hexagonal Hf3Zr3PdSb2 in P-62m | mBEEF | density of states within about 0.2 eV of the Fermi level: 0.632 states/eV per atom
rhombohedral Sr2IrNi in R3m | GGA-PBEsol | density of states within about 0.2 eV of the Fermi level: 1.248 states/eV per atom | mean Fermi velocity: 2.131 10⁵ m/s
TlInB2O6 in R-3, -3% biaxial strain in the (11-20) plane, other dimensions held | DFT-LDA | hole mass (harmonic mean over directions): 1.261 m_e | energy relative to the unstrained cell: 23.15 meV/atom | mean in-plane stress, positive in tension: -12.32 GPa
hexagonal PuIr3B2 in P6/mmm | GGA-PBEsol | density: 17.69 g/cm³ | mean distance to the nearest neighbour: 2.293 Å | lattice constant a: 5.618 Å | lattice constant c: 2.893 Å | mean distance from the Ir site to its 4 nearest neighbours: 2.173 Å
trigonal Pb2NiF6 in P-3m1 | WC | largest spin moment on one atom: 1.627 μB
trigonal CuInNiSn2 in P3m1 | DFT-LDA (remark: doubtful: it includes the strain energy of another functional's geometry) | energy of formation: -0.01 eV/atom
Li2GeO3 in Cmc21 | HSE06 hybrid DFT | computed smallest direct gap: 5.685 eV; vs measured: optical gap 6.0 eV
monoclinic Sr2Bi2O7 in C2/m, in the unit cell of Ba2Bi2O7 | r2SCAN meta-GGA (remark: doubtful) | hole mass (harmonic mean over directions): 2.848 m_e